DFT results

PbVO3 (P4mm) | PBEsol | unit-cell edge length a: 3.751 Å | length of lattice vector c: 4.741 Å; vs experimental value: a = 3.8, c = 4.67 Å (tetragonal)
TiSiO4 (F-43m) | AM05 (remark: doubtful) | directional harmonic mean hole mass ⟨1/mh*⟩⁻¹: 1.612 m_0
brookite TiO₂ (Pbca, no. 61) | PBE | V/N: 11.0 Å3/atom; vs experimental value: volume 10.72 Å³/atom (diffraction)
ordered Sc₀.₅In₀.₂₅Ga₀.₂₅N (R-3m, no. 166), Cd replacing Ga (Cd_{Ga}), 1 in every 4 substituted | PBEsol | unit-cell edge length a: 3.206 Å | length of lattice vector c: 30.42 Å | mean distance between the dopant and its 6 nearest neighbours: 2.309 Å | change in cell volume per atom: 2.025 %